compound	symmetry	experiment	theory	remark	result
IrWSe₅	P2₁	-	r2SCAN+rVV10	the magnetic order is undecided	largest site-resolved magnetic moment 0.25 μ_B; μ0M 0.01 T; magnitude of the spin polarization at the Fermi level 47 %; lowest energy among non-FM spin configurations, referenced to FM 0.0 meV per magnetic atom
CoGa₂Se₃	P3̄m1	-	r2SCAN+rVV10	-	largest site-resolved magnetic moment 1.94 μ_B; μ0M 0.00 T; lowest energy among non-FM spin configurations, referenced to FM -190 meV per magnetic atom
MgNiPd₂	P4/mmm	-	r2SCAN	-	largest site-resolved magnetic moment 0.85 μ_B; μ0M 0.00 T; magnitude of the spin polarization at the Fermi level 0.00 %; lowest energy among non-FM spin configurations, referenced to FM -27 meV per magnetic atom
ScMn₃Si	P4/nmm	-	r2SCAN	-	largest site-resolved magnetic moment 3.71 μ_B; μ0M 0.00 T; magnitude of the spin polarization at the Fermi level 0.00 %; lowest energy among non-FM spin configurations, referenced to FM -199 meV per magnetic atom
K₂BaBi₃MnFe₅O₁₅	P1̄	-	r2SCAN	-	largest site-resolved magnetic moment 3.70 μ_B; lowest energy among non-FM spin configurations, referenced to FM -330 meV per magnetic atom
CuSc2O3(TeO3)	Pbcm	-	r2SCAN+rVV10	-	largest site-resolved magnetic moment 0.65 μ_B; μ0M 0.00 T; lowest energy among non-FM spin configurations, referenced to FM -21 meV per magnetic atom
TaWO₅	C2/c	-	r2SCAN+U	-	largest site-resolved magnetic moment 0.41 μ_B; μ0M 0.00 T; lowest energy among non-FM spin configurations, referenced to FM -6 meV per magnetic atom
BaMnNi₃ZnGaGeAs	P4/nmm	-	r2SCAN	-	largest site-resolved magnetic moment 3.87 μ_B; μ0M 0.00 T; magnitude of the spin polarization at the Fermi level 0.00 %; lowest energy among non-FM spin configurations, referenced to FM -428 meV per magnetic atom
CoMnSe3	P-3	-	r2SCAN+rVV10	-	largest site-resolved magnetic moment 4.01 μ_B; μ0M 0.49 T; magnitude of the spin polarization at the Fermi level 81 %; lowest energy among non-FM spin configurations, referenced to FM 6 meV per magnetic atom
Cr₂Ga₃Si	Aem2	-	r2SCAN	-	largest site-resolved magnetic moment 3.34 μ_B; μ0M 0.00 T; magnitude of the spin polarization at the Fermi level 0.00 %; lowest energy among non-FM spin configurations, referenced to FM -180 meV per magnetic atom
Tl₃MnO₆	Ibca	-	r2SCAN+U+rVV10	the magnetic order is undecided	largest site-resolved magnetic moment 3.40 μ_B; μ0M 0.00 T; magnitude of the spin polarization at the Fermi level 0.00 %; lowest energy among non-FM spin configurations, referenced to FM -1 meV per magnetic atom
Fe13Ni3	Amm2	-	r2SCAN	-	largest site-resolved magnetic moment 2.92 μ_B; μ0M 2.41 T; magnitude of the spin polarization at the Fermi level 60 %; lowest energy among non-FM spin configurations, referenced to FM 79 meV per magnetic atom
Y₄B₃	Pmma	-	r2SCAN	the magnetic order is undecided	largest site-resolved magnetic moment 0.45 μ_B; μ0M 0.14 T; magnitude of the spin polarization at the Fermi level 2 %; lowest energy among non-FM spin configurations, referenced to FM 0.0 meV per magnetic atom
Cr₂Mo₄O₉	P3̄c1	-	HSE06	-	largest site-resolved magnetic moment 2.38 μ_B; μ0M 0.00 T
TiFeRh₂	Fm3̄m	-	r2SCAN	-	largest site-resolved magnetic moment 3.42 μ_B; μ0M 0.90 T; magnitude of the spin polarization at the Fermi level 54 %; lowest energy among non-FM spin configurations, referenced to FM 63 meV per magnetic atom
Bi7CoO6(BO3)4	P1	-	r2SCAN+rVV10	the magnetic order is undecided	largest site-resolved magnetic moment 2.70 μ_B; μ0M 0.00 T
Sr3NiO5	Immm	-	r2SCAN+U	the magnetic order is undecided	largest site-resolved magnetic moment 0.52 μ_B; μ0M 0.00 T; magnitude of the spin polarization at the Fermi level 96 %; lowest energy among non-FM spin configurations, referenced to FM 2 meV per magnetic atom
In₄WO₅	P3̄m1	-	r2SCAN	-	largest site-resolved magnetic moment 0.77 μ_B; μ0M 0.10 T; magnitude of the spin polarization at the Fermi level 50 %; lowest energy among non-FM spin configurations, referenced to FM 13 meV per magnetic atom
Gd₂Mn₂O₇	Cmc2₁	-	r2SCAN+U	the magnetic order is undecided	largest site-resolved magnetic moment 6.89 μ_B; μ0M 1.88 T; lowest energy among non-FM spin configurations, referenced to FM 0.0 meV per magnetic atom
Co₂PdPtGe₂	Amm2	-	r2SCAN	-	largest site-resolved magnetic moment 1.67 μ_B; μ0M 0.00 T; magnitude of the spin polarization at the Fermi level 0.00 %; lowest energy among non-FM spin configurations, referenced to FM -48 meV per magnetic atom
NiPd₂Ag	P4/mmm	-	r2SCAN	-	largest site-resolved magnetic moment 1.08 μ_B; μ0M 0.27 T; magnitude of the spin polarization at the Fermi level 40 %
Na₂MoTcO₆	Fm3̄m	-	r2SCAN+U	-	largest site-resolved magnetic moment 1.11 μ_B; μ0M 0.00 T; magnitude of the spin polarization at the Fermi level 0.00 %; lowest energy among non-FM spin configurations, referenced to FM -189 meV per magnetic atom
CaLa₂IrO₆	P2₁/m	-	r2SCAN	the magnetic order is undecided	largest site-resolved magnetic moment 0.45 μ_B; μ0M 0.08 T; magnitude of the spin polarization at the Fermi level 98 %; lowest energy among non-FM spin configurations, referenced to FM 1 meV per magnetic atom
NiFe2O4	C2/m	NiFe2O4 (Fd-3m): ordered moment = 4.73 μB (for Fe, octahedral site, neutron diffraction); NiFe2O4 (spinel, Fd-3m): saturation magnetisation = 0.34 T (saturation)	r2SCAN+U	-	largest site-resolved magnetic moment 3.95 μ_B; μ0M 0.00 T; lowest energy among non-FM spin configurations, referenced to FM -194 meV per magnetic atom
NaReO₃	P4/mbm	-	HSE06	the magnetic order is undecided	largest site-resolved magnetic moment 0.50 μ_B; μ0M 0.03 T
Hf₂Ni₅N	Pmmm	-	r2SCAN	the magnetic order is undecided	largest site-resolved magnetic moment 0.05 μ_B; μ0M 0.01 T; magnitude of the spin polarization at the Fermi level 4 %; lowest energy among non-FM spin configurations, referenced to FM 0.0 meV per magnetic atom
Cu₂O(SO₄)	I4₁/amd	Cu2O(SO4) (monoclinic dolerophanite, C2/m): ordered moment = 0.86 μB (for Cu, 1.5 K, neutron powder diffraction); CuS0.5O2.5 (alloy, C2/m): saturation moment per atom = 0.0575 μB (along b, 1.5 K, neutron diffraction)	r2SCAN+U	-	largest site-resolved magnetic moment 0.71 μ_B; μ0M 0.00 T; lowest energy among non-FM spin configurations, referenced to FM -8 meV per magnetic atom
KCu₂FeV₂O₉	Cmcm	-	r2SCAN+U	the magnetic order is undecided	largest site-resolved magnetic moment 3.84 μ_B; μ0M 0.00 T; lowest energy among non-FM spin configurations, referenced to FM -67 meV per magnetic atom
SmCrS₃	Pnma	-	r2SCAN	4f moments left out	largest site-resolved magnetic moment 2.70 μ_B; μ0M 0.00 T; lowest energy among non-FM spin configurations, referenced to FM -21 meV per magnetic atom
LaCo₂AlO₅	P1	-	r2SCAN+U	-	largest site-resolved magnetic moment 2.59 μ_B; μ0M 0.00 T; lowest energy among non-FM spin configurations, referenced to FM -38 meV per magnetic atom
Ni₂ZrS₄	P2/m	-	r2SCAN+rVV10	-	largest site-resolved magnetic moment 1.27 μ_B; μ0M 0.00 T; lowest energy among non-FM spin configurations, referenced to FM -183 meV per magnetic atom
Cr₃W₂O₁₀	P4₂nm	-	r2SCAN+U	-	largest site-resolved magnetic moment 2.47 μ_B; μ0M 0.00 T; lowest energy among non-FM spin configurations, referenced to FM -4 meV per magnetic atom